Q: What does DD-PBE0 give for InGa2P2Sb (Imm2) ([010] axis strained uniaxially by -1.5%)?
A: The computed smallest valence-to-conduction band gap at the same k-point is 0.586 eV.

Q: What does PBE0 give for GaBNAs (P-6m2) (under 1 GPa)?
A: The computed smallest valence-to-conduction band gap at the same k-point is 1.141 eV.

Task: estimate the N12-SX result for ordered InTa0.5Nb0.5O4 (P2) (+1.5% equibiaxial strain in (010)).
Answer: computed smallest valence-to-conduction band gap at the same k-point 5.154 eV

Q: What does HSE06 give for ordered BaMgSe0.5S1.5 (Pmm2) (under uniaxial strain of +2% in the [001] direction, other dimensions fixed)?
A: The computed smallest valence-to-conduction band gap at the same k-point is 3.062 eV.

Q: What does PBEsol give for MgBePb2P4 (I-4)?
A: The computed smallest valence-to-conduction band gap at the same k-point is 0.231 eV.

Q: What does rev-vdW-DF2 give for B7PSb6 (I-4m2) (remark: doubtful: the gap is so narrow that the bands may be crossed or inverted)?
A: The computed smallest valence-to-conduction band gap at the same k-point is 0.119 eV.

Q: What does HSE06 give for GaBAs2 (P-4m2) (under 9 GPa)?
A: The computed smallest valence-to-conduction band gap at the same k-point is 1.251 eV.

Q: What does GW (G₀W₀@r2SCAN) give for CuAlSTe (Cc) ((001)-plane biaxial strain: +3%, cell clamped out of plane)?
A: The computed smallest valence-to-conduction band gap at the same k-point is 1.875 eV.

Task: estimate the GW (G₀W₀@r2SCAN) result for K4PtP2S8 (P-1).
Answer: computed smallest valence-to-conduction band gap at the same k-point 4.022 eV

Task: estimate the HSE06+D3 result for CS14 (R-3m).
Answer: computed smallest valence-to-conduction band gap at the same k-point 3.775 eV

Task: estimate the r2SCAN result for ordered Ba0.75Sr0.25C2 (C2).
Answer: computed smallest valence-to-conduction band gap at the same k-point 2.641 eV

Task: estimate the HSE06 result for Cs2Ag2TiTe4 (C222).
Answer: computed smallest valence-to-conduction band gap at the same k-point 2.019 eV

Task: estimate the GLLB-SC result for antiperovskite Mg3NSb (under 6 GPa).
Answer: computed smallest valence-to-conduction band gap at the same k-point 2.170 eV
Experiment gives Mg3NSb (Pm-3m) a smallest direct gap of 1.3 eV (film, 295 K, optical absorption onset).

Task: estimate the HSE06 result for Ga2AlB2N5 (Imm2) (under 6 GPa).
Answer: computed smallest valence-to-conduction band gap at the same k-point 4.221 eV

Task: estimate the HSE06 result for AgCuCdSiSe4 (I-4).
Answer: computed smallest valence-to-conduction band gap at the same k-point 1.426 eV and hole effective mass (harmonic mean over directions) 0.358 m_e

Task: estimate the mBJ result for ZrGe2C3 (Imm2).
Answer: computed smallest valence-to-conduction band gap at the same k-point 1.602 eV

Task: estimate the HSE06 result for CaY2SnO6 (R3).
Answer: computed smallest valence-to-conduction band gap at the same k-point 5.520 eV

Task: estimate the B3PW91 result for ordered In0.8Ga0.2P0.4Sb0.6 (R3m) (+2% equibiaxial strain in (0001)).
Answer: computed smallest valence-to-conduction band gap at the same k-point 0.195 eV

Q: What does DD-r2SCANH give for ordered Ga0.2Al0.8N (I4/m) (under uniaxial strain of +1.5% in the [001] direction, other dimensions fixed)?
A: The computed smallest valence-to-conduction band gap at the same k-point is 5.738 eV.

Q: What does LDA give for α-GeTe (R3m) (under uniaxial strain of +1% in the [1-100] direction, other dimensions fixed)?
A: The computed smallest valence-to-conduction band gap at the same k-point is 0.544 eV.

Q: What does HSE06 give for ordered K2Si0.5Ge0.5P2 (I222)?
A: The computed smallest valence-to-conduction band gap at the same k-point is 2.286 eV.

Task: estimate the AM05 result for Li2YInSeS3 (Pm).
Answer: computed smallest valence-to-conduction band gap at the same k-point 1.265 eV

Q: What does DSH give for SrMgO2 (P3121) (keeping the BaMgO2 lattice)?
A: The computed smallest valence-to-conduction band gap at the same k-point is 6.179 eV.

Task: estimate the HSE06 result for ordered Mg0.8Zn0.2O (Immm) (under 4 GPa).
Answer: computed smallest valence-to-conduction band gap at the same k-point 5.659 eV